With SevenNet-l3i5 (machine-learned potential), we obtain for Ta5Al2C3 (R-3m) a cell volume per atom of 13.9 Å^3/atom. With MACE-MPA-0 (machine-learned potential), we obtain for Mn2Al (I4/mmm) a cell volume per atom of 11.7 Å^3/atom. Calculations on CBr3F3Ge (C2/m) with LDA yield a cell volume per atom of 20.9 Å^3/atom. With r²SCAN, we obtain for Cd6HgSe7 (R3m) a cell volume per atom of 29.0 Å^3/atom. Calculations on MgIn2O4 (Cmce) with HSE06 yield a cell volume per atom of 12.3 Å^3/atom. Calculations on LaAuGa (P63/mmc) with PBEsol yield a cell volume per atom of 22.8 Å^3/atom. Calculations on TaAs2BiO10 (Fmm2) (under an applied pressure of 8 GPa) with PBEsol yield a cell volume per atom of 11.2 Å^3/atom. Calculations on Hg4SiGe3 (Pmm2) with PBEsol yield a cell volume per atom of 26.4 Å^3/atom. With r²SCAN+D3(BJ), we obtain for TiPt2S5Se (P3m1) a cell volume per atom of 19.4 Å^3/atom. Calculations on fcc Li with HSE06 yield a cell volume per atom of 20.5 Å^3/atom. Experimentally, Li (Fm-3m) has a volume of 21.35 Å³/atom (diffraction). With rVV10, we obtain for C12H4Br4O2 (P21/c) a cell volume per atom of 14.3 Å^3/atom. Experimentally, C12H4Br4O2 (P21/c) has a volume of 14.55 Å³/atom (100 K, diffraction). With SevenNet-0 (machine-learned potential), we obtain for ScCuS2 (R-3m) a cell volume per atom of 21.9 Å^3/atom. When ScCuS2 (P3m1) is measured, the volume is 18.40 Å³/atom (diffraction). With r²SCAN+rVV10, we obtain for C16H22Br6F2N2Pb (P-1) a cell volume per atom of 12.3 Å^3/atom. Calculations on ZrPt7 (Fm-3m) (-3% uniaxial strain along [111]) with GFN1-xTB (tight binding) yield a cell volume per atom of 18.1 Å^3/atom. With HSE06, we obtain for Ca2IrO4 (I4/mmm) (remark: doubtful: the cell isn't fully relaxed) a cell volume per atom of 12.6 Å^3/atom. Measurements on Ca2IrO4 (P-62m) find a volume of 11.70 Å³/atom (diffraction). With PBEsol, we obtain for Ag4In3 (I4/mmm) (at 20 GPa) a cell volume per atom of 16.5 Å^3/atom. Calculations on SmTi2AlN (P4/mmm) (under an applied pressure of 4.5 GPa) with SevenNet-0 (machine-learned potential) yield a cell volume per atom of 16.7 Å^3/atom. Calculations on C38H40Cl6N6O2S2 (P-1) with r²SCAN+D3(BJ) (remark: doubtful: the cell isn't fully relaxed) yield a cell volume per atom of 10.6 Å^3/atom. Experiment gives C38H40Cl6N6O2S2 (P-1) a volume of 11.05 Å³/atom (173 K, diffraction). With r²SCAN+rVV10, we obtain for ScAgMo2O8 (P-3m1) a cell volume per atom of 15.3 Å^3/atom. Calculations on FePtAl2 (P4/mmm) with r²SCAN yield a cell volume per atom of 12.8 Å^3/atom. With r²SCAN+rVV10, we obtain for C2H5N7O4 (P21/c) (under an applied pressure of 1.5 GPa) a cell volume per atom of 8.5 Å^3/atom. When C2H5N7O4 (P21/c) at ambient pressure is measured, the volume is 9.37 Å³/atom (153 K, diffraction). With LDA+U, we obtain for AgSc2AlO5 (P3m1) a cell volume per atom of 11.4 Å^3/atom. Calculations on La3Ru2Ge3 (C2/m) (ε_biax = -1% in the (010) plane) with HSE06 yield a cell volume per atom of 23.3 Å^3/atom. With r²SCAN, we obtain for MnAg4Sn (R3m) a cell volume per atom of 19.2 Å^3/atom.